DFT results

According to DD-r2SCANH, PdPbCl₆ in R3̄m, no. 166 has a computed electronic band gap of 2.22 eV.
At the LDA level, SnSc₄Te₇ in P3̄m1, no. 164 (remark: doubtful: it includes the strain energy of another functional's geometry) shows an enthalpy of formation of -1.00 eV per atom.
When KGaO2 (Pbca) is measured, the volume is 15.07 Å³/atom (diffraction). At the r²SCAN level, KGaO₂ in I4̄2d, no. 122 shows an average volume per atom of 15.1 A^3/atom.
According to LDA, ordered In₀.₈Al₀.₂As in I4̄m2, no. 119 (remark: without LO-TO splitting) has an ω_max(Γ) of 346 1/cm.
According to r²SCAN, VW₂ in I4/mmm, no. 139 (+3% shear strain between [001] and [110]) has a DOS near EF (about ±0.2 eV) of 0.447 states/eV per atom, an average Fermi velocity of 6.779 10⁵ m/s, an E_strain of 3.537 meV/atom and a stress in shear of 2.724 GPa.
At the r²SCAN level, Au3AgNi2 in P4/mmm shows an average volume per atom of 15.1 A^3/atom.
At the PBEsol+D3(BJ) level, LiHgBr₃ in C2/m, no. 12 (+1% biaxial strain in the (001) plane) shows a computed electronic band gap of 1.81 eV.
At the GGA-PBEsol level, Sr2Ag3Al in Cm shows a lowest zone-centre optic mode frequency (negative when imaginary) of 74.12 1/cm, a dimensionless electron–phonon coupling λel-ph of 0.322 and an electron mean free path λ (300 K) of 6.003 nm.
According to r²SCAN, Li₂BaCaP₂ in P3̄m1, no. 164 has an average volume per atom of 22.1 A^3/atom.
As measured, ZnSnAs2 (I-42d) has a volume of 25.04 Å³/atom (diffraction). At the r²SCAN level, ZnSnAs₂ in P4̄m2, no. 115 shows an average volume per atom of 25.3 A^3/atom.
According to rVV10, WTa₂S₂Se₄ in Cm, no. 8 has an isotropic shear modulus μ (Hill approximation) of 29.06 GPa, an E_Hill of 73.27 GPa and a polycrystalline Poisson's ratio ν (Hill average) of 0.261.
At the HISS+SOC level, ordered Cd₀.₅Hg₀.₅Te in Pmn2₁, no. 31 shows a computed electronic band gap of 0.65 eV.
At the rVV10 level, Zr₂BC in Amm2, no. 38 shows a DOS near EF (about ±0.2 eV) of 0.463 states/eV per atom and an average Fermi velocity of 3.933 10⁵ m/s.
According to HSE, MgTaIr₂ in Fm3̄m, no. 225 has a DOS near EF (about ±0.2 eV) of 0.711 states/eV per atom and an average Fermi velocity of 3.814 10⁵ m/s.
When InP (F-43m) is measured, the volume is 25.03 Å³/atom (diffraction). At the r2SCAN+SOC level, zinc-blende InP in F4̄3m, no. 216 shows an average volume per atom of 25.7 A^3/atom.
At the optB86b-vdW level, Hf₂InN₂ in P2/m, no. 10 (remark: doubtful: it includes the strain energy of another functional's geometry) shows an enthalpy of formation of -1.20 eV per atom.
According to rev-vdW-DF2, 1T-HfSe₂ in P3̄m1, no. 164 (-0.8% uniaxial strain along [11-20]) has a lowest zone-centre optic mode frequency (negative when imaginary) of 93.23 1/cm.
At the HSE level, V₃Mo₅ in P4/mmm, no. 123 (at 16 GPa) (remark: doubtful: the average over energy may be far from the value at the Fermi level itself, and can even change the other way) shows a DOS near EF (about ±0.2 eV) of 0.424 states/eV per atom.
According to DD-RSH-CAM, Cs3RbBr4 in Cmmm has a computed electronic band gap of 7.59 eV.
At the HSE level, CuGaSeTe in I2₁2₁2₁, no. 24 (+0.8% biaxial strain in the (100) plane) shows an average volume per atom of 25.0 A^3/atom.
According to SCAN, SnSi7 in R3 has an average volume per atom of 19.6 A^3/atom.
According to HSE03, TaWSi₂ in Amm2, no. 38 (remark: without LO-TO splitting) has an ω_max(Γ) of 477 1/cm.
According to rSCAN, AuPd₂ in Fm3̄m, no. 225 has a DOS near EF (about ±0.4 eV) of 1.728 states/eV per atom.
At the GGA-PBEsol level, Li₄OCl₂ in I4/mmm, no. 139 shows an electron band mass of 0.52 mₑ.